Calculations on rock-salt GaAs with GFN1-xTB (tight binding) yield a cell volume per atom of 19.7 Å3/atom. Experiment gives GaAs (F-43m) a volume of 22.59 Å³/atom (diffraction).